Relaxed structures from a DFT study of Al on Pb's site in Pb2ZrTiO6 (R3m)

They can include metastable forms and reference structures, such as a clean host or a free molecule. Learned potentials proposed many of the starting structures, and made any amorphous part.

A periodic cell (AlO36Pb11Ti6Zr6, charge -1), relaxed in r2SCAN with forces of up to 0.22 eV/Å left:
60
Lattice="5.7339 -6.621 -4.7477 -2.867 8.2762 -4.7477 5.7339 6.621 4.7477" pbc="T T T"
Al 2.858 1.665 -8.85
O 4.15 2.395 -7.598
Ti 2.857 1.653 -6.144
O 5.724 -1.634 -5.339
O 4.297 0.792 -5.274
O 4.301 5.746 -5.328
O 7.09 5.676 -5.341
O 1.455 5.785 -5.33
O 2.843 3.28 -5.222
Pb 5.769 3.409 -4.819
Zr 5.746 0.031 -3.888
Zr 2.878 4.967 -3.894
Zr 8.6 5.042 -3.935
O 7.195 -0.981 -2.888
O 4.249 -0.931 -2.898
O 4.401 4.112 -2.859
O 7.119 4.097 -2.868
O 1.303 4.177 -2.884
O 2.876 6.735 -2.881
O 8.592 6.778 -2.889
O 1.486 9.052 -2.873
O 4.24 9.073 -2.869
O 5.744 1.751 -2.839
O 7.283 8.989 -2.841
Pb 5.781 -3.186 -2.478
Pb 8.625 1.782 -2.453
Pb 2.844 1.624 -2.421
Pb 0.068 6.594 -2.43
Pb 5.701 6.603 -2.369
Ti 2.878 -1.669 -1.526
Ti 8.611 -1.633 -1.528
Ti 0.006 3.315 -1.525
Ti 5.73 3.308 -1.494
Ti 2.883 8.286 -1.512
O 2.974 -0.011 -0.616
O 8.471 -0.011 -0.602
O 4.3 2.488 -0.554
O 1.474 2.574 -0.605
O 9.982 2.583 -0.601
O 1.451 7.436 -0.567
O 4.304 7.458 -0.551
O 2.854 9.921 -0.563
O 4.371 12.3 -0.593
O 7.164 2.501 -0.548
O 5.709 4.966 -0.546
O 7.158 7.391 -0.506
Pb 5.744 0.026 -0.053
Pb 2.861 4.9 -0.059
Pb 8.624 4.934 -0.066
Pb 5.713 9.987 -0.084
Zr 2.81 1.595 0.838
Zr 8.666 1.609 0.822
Zr 5.728 6.618 0.949
O 2.812 3.348 1.84
O 8.641 3.364 1.847
O 5.737 8.421 1.848
O 4.344 10.724 1.841
O 4.178 5.68 1.859
O 7.267 5.696 1.868
Pb 5.748 3.337 2.284
